{"compound": "monoclinic TaSn2Se4Te2", "space_group": "C2/m", "system": "+1% (001) biaxial strain", "method": "HSE06+D3(BJ)", "volume [Å³/atom]": 25.8}
{"compound": "tetragonal Zn2PdHf", "space_group": "P4/mmm", "method": "SevenNet-0 (machine-learned potential)", "lowest optical phonon at the zone centre (negative if imaginary) [cm⁻¹]": 63.53}
{"compound": "monoclinic PtTiS2Se2", "space_group": "C2/m", "method": "PBEsol+DMFT", "calculated band gap [eV]": 0.29}
{"compound": "tetragonal ScBa2O3F", "space_group": "P4/nmm", "method": "r2SCAN+D3(BJ)-ATM", "hole mass (harmonic mean over directions) [m_e]": 2.048}
{"compound": "delafossite AlAgO2", "space_group": "R-3m", "method": "HSE06", "calculated band gap [eV]": 2.83, "measured": "band gap = 3.2 eV (3-layer polytype, powder, diffuse reflectance)"}
{"compound": "tetragonal Li8Cr", "space_group": "I4/mmm", "method": "r2SCAN", "volume [Å³/atom]": 19.8}
{"compound": "tetragonal CuIr2Hf", "space_group": "P4/mmm", "method": "r2SCAN", "remark": "without LO-TO splitting", "highest zone-center phonon frequency [cm-1]": 205}
{"compound": "tetragonal BaLiAs", "space_group": "P4/nmm", "method": "r2SCAN", "calculated band gap [eV]": 0.56}
{"compound": "monoclinic HfMgSiO5", "space_group": "Cc", "system": "pressurized to 12 GPa", "method": "r2SCAN", "static dielectric constant": 10.0}
{"compound": "tetragonal ZnIr3", "space_group": "P4/mmm", "method": "v2-sregTM", "density of states within about 0.2 eV of the Fermi level [states/eV per atom]": 0.667, "mean Fermi velocity [10⁵ m/s]": 5.163}
{"compound": "hexagonal ZnLaSi", "space_group": "P63/mmc", "method": "PET-OMat-S (machine-learned potential)", "remark": "without LO-TO splitting", "highest zone-center phonon frequency [cm-1]": 316}
{"compound": "tetragonal MgRb2SiS4", "space_group": "I-42m", "method": "r2SCAN", "hole mass (harmonic mean over directions) [m_e]": 1.678}
{"compound": "rhombohedral GaCdAsS", "space_group": "R3m", "system": "+2% (0001) biaxial strain", "method": "LDA", "volume [Å³/atom]": 23.6}
{"compound": "monoclinic AgNaO2", "space_group": "C2/c", "method": "AM05", "mean electron effective mass [m_e]": 1.41}
{"compound": "triclinic Ta2BiInO8", "space_group": "P-1", "system": "+1.6% (001) biaxial strain", "method": "RS-DDH+SOC", "calculated band gap [eV]": 4.50}
{"compound": "B7N4P3", "space_group": "I-4m2", "system": "at 1.5 GPa", "method": "GFN1-xTB (tight binding)", "volume [Å³/atom]": 8.2}